First-principles data

Mn2Ga2S5 [P-3m1, No. 164] by DFT-r2SCAN => formation energy per atom -0.94 eV/atom
YHf3Sb2 [P4/nmm, No. 129] by DFT-r2SCAN => formation energy per atom -0.66 eV/atom
GdAlTiO5 [Pbam, No. 55] by r2SCAN+U => formation energy per atom -3.57 eV/atom
LiZn2AlO4 [Pmn21, No. 31] by r2SCAN+rVV10 => formation energy per atom -2.32 eV/atom
ZnTcO3F3 [R3, No. 146] by r2SCAN+rVV10 => formation energy per atom -1.99 eV/atom
Th5Be4Ga2Si5 [P3m1, No. 156] by DFT-r2SCAN => formation energy per atom -0.60 eV/atom
LuSBr [Pmmn, No. 59] by DFT-HSE06 => formation energy per atom -2.19 eV/atom
Zr(TeO3)2 [P21/c, No. 14] by DFT-r2SCAN => formation energy per atom -1.93 eV/atom
Ca(SCN)2 [C2/c, No. 15] by r2SCAN+rVV10 => formation energy per atom -0.54 eV/atom
Cu3O2 [R-3m, No. 166] by DFT-r2SCAN => formation energy per atom -0.49 eV/atom
Ag8Ru8O27 [R3m, No. 160] by DFT-r2SCAN => formation energy per atom -0.72 eV/atom
BaCu2GeSe2S2 [Ama2, No. 40] by DFT-r2SCAN => formation energy per atom -0.91 eV/atom
Ti2V3C4 [C2/m, No. 12] by DFT-r2SCAN => formation energy per atom -0.74 eV/atom
pyrochlore La2Zr2O7 by DFT-r2SCAN => formation energy per atom -3.80 eV/atom; vs observed: formation enthalpy -4102 kJ/mol (powder, 298 K, high-temperature oxide melt drop solution calorimetry)
LiCaB9 [P4/mmm] by DFT-r2SCAN => formation energy per atom -0.40 eV/atom
CaWO4 [Cmc21, No. 36], spin-paired calculation by DFT-r2SCAN => formation energy per atom -2.77 eV/atom; vs observed: CaWO4 (I41/a): formation enthalpy -387 kcal/mol, or -2.8 eV/atom (298 K)
Sr8B7O2N11S4 [C2, No. 5] by r2SCAN+rVV10 => formation energy per atom -1.68 eV/atom
LiN4 [I41/amd, No. 141] by r2SCAN+rVV10 => formation energy per atom -0.17 eV/atom
Y5O4 [P63/mmc] by DFT-r2SCAN => formation energy per atom -2.79 eV/atom
Ba3Lu4O9 [R3, No. 146] by DFT-r2SCAN => formation energy per atom -3.49 eV/atom
ordered GaSb0.25As0.75 [P-43m, No. 215] by r2SCAN+rVV10 => formation energy per atom -0.35 eV/atom
Y2GeO5 [C2/c, No. 15] by DFT-r2SCAN => formation energy per atom -3.18 eV/atom
Ba2PdI2 [P-3m1, No. 164] by r2SCAN+rVV10 => formation energy per atom -1.30 eV/atom
PrFeSi [P4/nmm], no spin by DFT-r2SCAN => formation energy per atom -0.41 eV/atom